With PW91, we obtain for Ga2NP(100) surface [Pmn2_1, no. 31] (7.0-Å-thick slab) a VBM depth below vacuum of 5.61 eV. With DFT-r2SCAN, we obtain for a (010) film of Ta2O5 (about 13 Å thick) a VBM depth below vacuum of 5.86 eV. With optB88-vdW, we obtain for CuPt-ordered GaAs0.5Sb0.5(11-20) surface (4.2-Å-thick slab) a VBM depth below vacuum of 5.07 eV. Calculations on diamond cubic silicon(111) surface [Fd-3m, no. 227] (slab thickness 15.8 Å, H-passivated) with HSEsol yield a VBM depth below vacuum of 5.14 eV. Calculations on the (010) surface of In2GaAsP2 [Cc] (12.3 Å film) with DFT (LDA) yield a VBM depth below vacuum of 5.20 eV. Calculations on the (11-20) face of LiSbO3 (lithium antimonate) [R-3, no. 148] (5.2-Å-thick slab) with DFT-r2SCAN yield a VBM depth below vacuum of 7.26 eV. With DFT (LDA), we obtain for MgCdSSe(11-20) surface [R3m, no. 160] (6.2-Å-thick slab) a VBM depth below vacuum of 5.98 eV. With PBE+D3(BJ), we obtain for an atomically thin sheet of Janus SnSSe (5 layers thick) (remark: doubtful) a VBM depth below vacuum of 5.28 eV. Calculations on AlIn4P3As2(11-20) surface [R3m, no. 160] (4.1-Å-thick slab) with DFT-PBE yield a VBM depth below vacuum of 5.24 eV. With DFT-r2SCAN, we obtain for the (11-20) face of MgO2 (magnesium peroxide) [R-3m, no. 166] (6.3-Å-thick slab) a VBM depth below vacuum of 5.01 eV. Calculations on ordered Cd0.5Zn0.5O(11-20) surface [P3m1, no. 156] (5.1-Å-thick slab) with DFT-PBEsol yield a VBM depth below vacuum of 5.85 eV. With DFT-PBE, we obtain for Rb4HCl3(110) surface [P4/mmm, no. 123] (6.5-Å-thick slab) a VBM depth below vacuum of 3.97 eV. Calculations on an atomically thin sheet of rhombohedral bismuth selenide [R-3m, no. 166] (2 layers thick) with DFT (LDA) yield a VBM depth below vacuum of 5.61 eV. With DFT-PBEsol, we obtain for the (100) surface of SrLaGaO4 [I4mm] (9.6 Å film) a VBM depth below vacuum of 4.46 eV. Calculations on a (110) surface slab of HgNa2O2 (~7 Å thick, outermost Hg replaced by Ca) with PBE+D3(BJ) yield a VBM depth below vacuum of 2.38 eV. With DFT-r2SCAN, we obtain for Zn3SO2(110) surface [Cmc2_1, no. 36] (5.1-Å-thick slab) a VBM depth below vacuum of 6.51 eV. With WC, we obtain for ordered Ge0.75Sn0.25(110) surface [C2/m, no. 12] (slab thickness 8.0 Å, H-passivated) a VBM depth below vacuum of 4.65 eV. Calculations on neutral Si on the P site (site 1 of 3) in a sheet of SiP (silicon phosphide) (36-atom simulation cell) with SCAN (remark: doubtful) yield a VBM depth below vacuum of 5.94 eV. Experiment gives BiI3 (R-3) an ionisation energy of 6.3 eV (film, ultraviolet photoelectron spectroscopy). Calculations on an atomically thin sheet of rhombohedral bismuth triiodide [R-3, no. 148] (3 layers thick) with r2SCAN+D3(BJ) yield a VBM depth below vacuum of 6.62 eV. With DFT-PBE, we obtain for an atomically thin sheet of ordered W0.5Mo0.5S2 a VBM depth below vacuum of 5.73 eV. Calculations on an atomically thin sheet of ordered In0.5Ga0.5S [R3m, no. 160] (1 layer thick) with PBE+D3(BJ) (remark: doubtful) yield a VBM depth below vacuum of 6.55 eV. Calculations on monoclinic gallium oxide(100) surface (5.9-Å-thick slab) with DFT (LDA) yield a VBM depth below vacuum of 7.34 eV. Measurements on SiO2 (amorphous) find an ionisation energy of 9.4 eV. Calculations on the (110) face of SiO2 (silica) [C222_1, no. 20] (4.3-Å-thick slab) with DFT (LDA) yield a VBM depth below vacuum of 8.66 eV. Calculations on a sheet of Mo2S3Te with RPBE yield a VBM depth below vacuum of 5.25 eV. With DFT-PBEsol, we obtain for the (100) surface of monoclinic AlGaO3 [C2/m] (20.9 Å film) a VBM depth below vacuum of 6.99 eV. Calculations on scheelite-type NaO4I(001) surface (11.7-Å-thick slab) with SCAN yield a VBM depth below vacuum of 8.68 eV. Calculations on wurtzite aluminum phosphide(10-10) surface (6.7-Å-thick slab) with DFT-HSE06 yield a VBM depth below vacuum of 6.26 eV. With HSE06@PBE, we obtain for α-lithium aluminate(11-20) surface [R-3m, no. 166] (7.1-Å-thick slab) a VBM depth below vacuum of 7.01 eV. With DFT-PBE, we obtain for hexagonal germanium dioxide(0001) surface (5.7-Å-thick slab) a VBM depth below vacuum of 8.13 eV. With DFT-r2SCAN, we obtain for CdPb4Te5(110) surface [I4/m, no. 87] (7.1-Å-thick slab) a VBM depth below vacuum of 4.52 eV. With DFT (LDA), we obtain for a sheet of InS [P-6m2] (1 layer) a VBM depth below vacuum of 6.62 eV. With DFT-PBEsol, we obtain for a substitutional Br impurity at the S site (site 2 of 3) in a sheet of MoW2S3Se3 (substitution level 1/9) a VBM depth below vacuum of 3.99 eV.